Calculated properties

crystal & symmetry & case & method & atomic volume [Å3/atom] & measured \\
\hline
VTa$_{2}$FeO$_{8}$ & Imm2 & - & r2SCAN+U & 11 & - \\
MnVAs & P$\bar{6}$2m & - & DFT (LDA) & 12 & MnVAs (P4/nmm): volume = 14.97 Å³/atom (diffraction) \\
Sr2HfTiO6 & P21/c & - & r2SCAN+U & 13 & - \\
Rb2GeTeO6 & P-31c & - & r2SCAN+rVV10 & 15 & - \\
MgFe$_{3}$O$_{10}$P$_{2}$ & C2 & - & r2SCAN+U & 11 & - \\
Mg$_{2}$SiSe$_{4}$ & I$\bar{4}$ & - & r2SCAN+rVV10 & 25 & - \\
caesium auride & P6$_{3}$/mmc & - & DFT-PBE & 53 & CsAu (Pm-3m): volume = 38.71 Å³/atom (diffraction) \\
GdAuAl3 & P4/mmm & - & DFT-r2SCAN & 20 & - \\
Lu2Hf2S3 & P-3m1 & no spin & DFT-PBE & 20 & - \\
BeLiCl$_{3}$ & C222 & - & r2SCAN0 & 21 & - \\
FeRbAs & P4/nmm & - & r2SCAN+rVV10 & 24 & - \\
Nd2CuO4-type PdLa$_{2}$O$_{4}$ & - & - & DFT-HSE06 & 15 & volume = 14.82 Å³/atom (diffraction) \\